First-principles data

Formula  Symmetry  System  Method  Result  expt.
LaNiTi₂  #123  using the LaSc₂Ni cell parameters  vdW-DF-cx  mean density of states in a window of roughly ±0.2 eV centred on EF 2.036 states/eV per atom; avg. Fermi velocity vF 1.758 10⁵ m/s  -
L10 FePt  #123  -  WC  mean density of states in a window of roughly ±0.2 eV centred on EF 0.678 states/eV per atom; avg. Fermi velocity vF 4.948 10⁵ m/s; spin polarisation of the electronic states near the Fermi level -39.73 %; largest local spin magnetic moment μ_spin 2.943 Bohr magnetons  ordered moment = 2.8 μB (for Fe, by neutron diffraction, on a bulk sample)
IrLaPt  #74  using the LaIrNi cell parameters  DFT (r2SCAN)  mean density of states in a window of roughly ±0.2 eV centred on EF 0.585 states/eV per atom; isotropically averaged Drude plasma energy 3.989 eV; direction-averaged ρλ 14.09 10⁻¹⁶ Ω m²  -
Al₂IrPt  #67  using the IrCuAl₂ cell parameters  BEEF-vdW  mean density of states in a window of roughly ±0.2 eV centred on EF 0.437 states/eV per atom  -
HfSeTe  P3m1  at 4.5 GPa  hybrid DFT (HSE06)  mean density of states in a window of roughly ±0.2 eV centred on EF 0.103 states/eV per atom  -
Nb2WB6  R-3m  on the lattice of Mo2WB6  rMS-RPBEl  mean density of states in a window of roughly ±0.2 eV centred on EF 0.387 states/eV per atom  -
CNRuTi  #119  -  DFT-LDA  mean density of states in a window of roughly ±0.2 eV centred on EF 0.680 states/eV per atom  -
C₂Ta₂WZr  #156  -  hybrid DFT (HSE06)  mean density of states in a window of roughly ±0.2 eV centred on EF 0.137 states/eV per atom  -
ZrCuGe  P4/nmm  -  optB88-vdW  mean density of states in a window of roughly ±0.2 eV centred on EF 0.399 states/eV per atom  -
MoPt₃  #139  -  DFT (PBEsol)  mean density of states in a window of roughly ±0.2 eV centred on EF 0.771 states/eV per atom; avg. Fermi velocity vF 4.288 10⁵ m/s  -
CuMo  #38  using the MoAg cell parameters  r²SCAN-L  mean density of states in a window of roughly ±0.2 eV centred on EF 0.737 states/eV per atom  -
RuV₃  #71  -  r²SCAN+SOC  mean density of states in a window of roughly ±0.2 eV centred on EF 0.617 states/eV per atom; avg. Fermi velocity vF 4.409 10⁵ m/s  -
CrMo₂Ti  #123  -  hybrid DFT (HSE06)  mean density of states in a window of roughly ±0.2 eV centred on EF 0.614 states/eV per atom; avg. Fermi velocity vF 5.934 10⁵ m/s; Voigt–Reuss–Hill shear modulus 89.67 GPa; VRH Young's modulus 237.7 GPa; elastic constant C11 385.9 GPa; elastic constant C12 182.2 GPa  -
beta1-AlCu₃  -  -  DFT (r2SCAN)  mean density of states in a window of roughly ±0.2 eV centred on EF 0.255 states/eV per atom; avg. Fermi velocity vF 12.23 10⁵ m/s  -
AuZr₃  #123  -  DFT-LDA  mean density of states in a window of roughly ±0.2 eV centred on EF 0.707 states/eV per atom; avg. Fermi velocity vF 3.220 10⁵ m/s  -
CNb₂Si  #25  -  DFT (r2SCAN)  mean density of states in a window of roughly ±0.2 eV centred on EF 0.680 states/eV per atom; avg. Fermi velocity vF 2.592 10⁵ m/s; isotropically averaged Drude plasma energy 3.364 eV; direction-averaged ρλ 16.83 10⁻¹⁶ Ω m²  -
Sn3TiS2Se3  P3m1  -  hybrid DFT (HSE06)  mean density of states in a window of roughly ±0.2 eV centred on EF 0.179 states/eV per atom  -
Co2PdPt5  I4/mmm  +2.4% uniaxial strain along [001]  WC  mean density of states in a window of roughly ±0.2 eV centred on EF 1.496 states/eV per atom; spin polarisation of the electronic states near the Fermi level -51.15 %; largest local spin magnetic moment μ_spin 1.993 Bohr magnetons  -
Al₃PdZr₂  #166  uniaxial [11̄00] strain of +3%  DFT-LDA  mean density of states in a window of roughly ±0.2 eV centred on EF 1.002 states/eV per atom  -
CaIrSn₃  #107  -  SG4  mean density of states in a window of roughly ±0.2 eV centred on EF 0.366 states/eV per atom  -
AgAl₂Sc₃  #123  using the Sc₃CuAl₂ cell parameters  HISS  mean density of states in a window of roughly ±0.2 eV centred on EF 0.435 states/eV per atom  -
S₃Sn₂Te₃Zr  #156  -  AM05+SOC  mean density of states in a window of roughly ±0.2 eV centred on EF 0.364 states/eV per atom  -
BHfNNb  #160  using the HfNbCN cell parameters  DFT-LDA  mean density of states in a window of roughly ±0.2 eV centred on EF 0.349 states/eV per atom; avg. Fermi velocity vF 5.656 10⁵ m/s  -
BaMg3La2  P4/mmm  -  hybrid DFT (HSE06)  mean density of states in a window of roughly ±0.2 eV centred on EF 0.826 states/eV per atom  -
CoNi  #166  -  DFT (r2SCAN)  mean density of states in a window of roughly ±0.2 eV centred on EF 1.019 states/eV per atom; avg. Fermi velocity vF 3.793 10⁵ m/s; spin polarisation of the electronic states near the Fermi level -73.60 %; largest local spin magnetic moment μ_spin 1.928 Bohr magnetons  CoNi (Fm-3m): ordered moment = 1.8 μB (for Co, neutron diffraction)
Pt₃W  #47  -  SG4  mean density of states in a window of roughly ±0.2 eV centred on EF 0.631 states/eV per atom; avg. Fermi velocity vF 5.762 10⁵ m/s  -
Pd2Ga3  P-3m1  -  LAK  mean density of states in a window of roughly ±0.2 eV centred on EF 0.267 states/eV per atom  -
CSnY₃  #221  -  DFT (PBEsol)  mean density of states in a window of roughly ±0.2 eV centred on EF 0.426 states/eV per atom; Voigt–Reuss–Hill shear modulus 67.49 GPa; VRH Young's modulus 161.4 GPa; elastic constant C11 195.9 GPa; elastic constant C12 34.81 GPa; elastic constant C44 59.96 GPa  -
As₂AuTi₆  #189  -  DFT-LDA  mean density of states in a window of roughly ±0.2 eV centred on EF 0.703 states/eV per atom  -
TiP-type CMo  -  under 12 GPa pressure  DFT (PBEsol)  mean density of states in a window of roughly ±0.2 eV centred on EF 0.338 states/eV per atom  -
AlO₆Sr₂Zr  #225  -  HISS  mean density of states in a window of roughly ±0.2 eV centred on EF 0.380 states/eV per atom  -
Mg₂Pd  #139  using the Ti₂Pd cell parameters  hybrid DFT (HSE06)  mean density of states in a window of roughly ±0.2 eV centred on EF 0.265 states/eV per atom; avg. Fermi velocity vF 9.840 10⁵ m/s  -